First-principles data

| crystal | symmetry | case | method | remark | result | lab value |
|---|---|---|---|---|---|---|
| braunite Mn₇SiO₁₂ | - | - | PBE+U | - | site-resolved spin magnetic moment of Mn 4.22 Bohr magnetons | - |
| Nb₂NiO₆ | Pbcn, orthorhombic | using the r2SCAN+U-optimized structure | r²SCAN0 | - | calculated bandgap 5.43 eV | band gap 2.2 eV (columbite-type orthorhombic) |
| L12 FeNi3 | Pm-3m | - | optB86b-vdW | - | bulk modulus 210 GPa | - |
| FeCo₂Si | Fm3̄m, cubic | - | revPBE | - | cell parameter a 5.660 Å | a = 5.64 Å (Heusler) |
| chalcopyrite SnZnSb₂ | - | - | RPBE | - | atomic volume 33.9 A^3/atom | - |
| K₃B₆O₁₀Br | R3m, rhombohedral | - | optB86b-vdW | - | cell parameter a 10.148 Å; c 8.803 Å | a = 10.115, c = 8.859 Å (single crystal) |
| A15 GaMo₃ | Pm3̄n, cubic | - | MACE-MPA-0 (a learned potential that was trained on PBE), at its own relaxed structure and not DFT's | - | atomic volume 15.4 A^3/atom | volume 15.06 Å³/atom (40 K, diffraction) |
| filled skutterudite Ru₄CeP₁₂ | - | - | HSE | in its own antiferromagnetic order | net spin moment 0.00 Bohr magnetons per atom | - |
| cubic BAs | - | - | AM05 | - | long-wavelength transverse optical (TO) phonon frequency 691 cm^-1 | zone-centre TO phonon 695 cm⁻¹ (zinc blende, Raman scattering) |
| ScCo2 | Fd-3m | - | vdW-DF2 | - | heat of formation -0.40 eV/atom | formation enthalpy -97.49 kJ/mol (powder, direct synthesis calorimetry) |
| alpha-SnSe | - | - | BLYP | it relaxed far from the starting structure | rigidity modulus μ of the isotropic aggregate 3.36 GPa; E_iso 8.28 GPa; isotropic Poisson's ratio 0.233; C11 1.6 GPa; C12 -0.4 GPa; C13 0.9 GPa | shear modulus 16 GPa (α), Young's modulus 39 GPa (α), Poisson's ratio 0.37 (ultrasonic pulse echo) |
| rock salt LaS | - | - | PET-OMATPES (a learned potential that was trained on r²SCAN), at its own relaxed structure and not DFT's | - | atomic volume 25.4 A^3/atom | volume 24.24 Å³/atom (diffraction) |
| Li₆Rb₅B₁₁O₂₂ | C2, monoclinic | geometry optimized with r2SCAN | HISS | - | calculated bandgap 6.96 eV | - |
| mixed-valence perovskite AuCsCl₃ | - | structure relaxed with r2SCAN+rVV10 | G0W0 from HSE06 | - | calculated lowest direct bandgap 1.46 eV | - |
| Mn2SiO4 | Pnma | - | BEEF-vdW | - | bulk modulus 109 GPa | bulk modulus 129 GPa |
| alpha-InCuSe₂ | - | - | vdW-DF3-opt2 | - | C33 74.4 GPa; C44 29.4 GPa; C66 29.4 GPa | - |